First-principles data

formula, space group, system, experimental value, method, result
hexagonal MoTe2, -, -, "MoTe2 (P21/m): formation enthalpy -84 kJ/mol, or -0.2902 eV/atom (powder, 298.15 K, quoted from O'Hare and Hope)", r2SCANh, ΔE_f -0.32 eV atom⁻¹
tetragonal Ru1 V2, #139, -, -, DFT-r2SCAN, ΔE_f -0.38 eV atom⁻¹
orthorhombic Al2 Ba1 Zn3, #63, V(Zn)^{×} defect, -, DFT-r2SCAN, change in net magnetic moment per vacancy 0.00 Bohr magnetons
tetragonal Au1 Ta3, #129, -, -, DFT-r2SCAN, G 70 GPa; Young's modulus (Y) 189 GPa
rhombohedral Cu6 Hg1 In6 O14 Sr1, #148, -, -, DFT-PBEsol, K_0 122 GPa
triclinic Al1 Ga1 Gd1 Lu1 O6, #2, -, -, "HSE06, of the electrons alone, at long wavelengths", refractive index 1.980; birefringence Δn 0.028
cubic In26 Mo1 P26 Sn1, #216, (110) surface, -, r2SCAN+rVV10, surface energy γ 0.69 J/m²
KHg2InS4, I222, -, -, DFT-r2SCAN, G 11 GPa; Young's modulus (Y) 28 GPa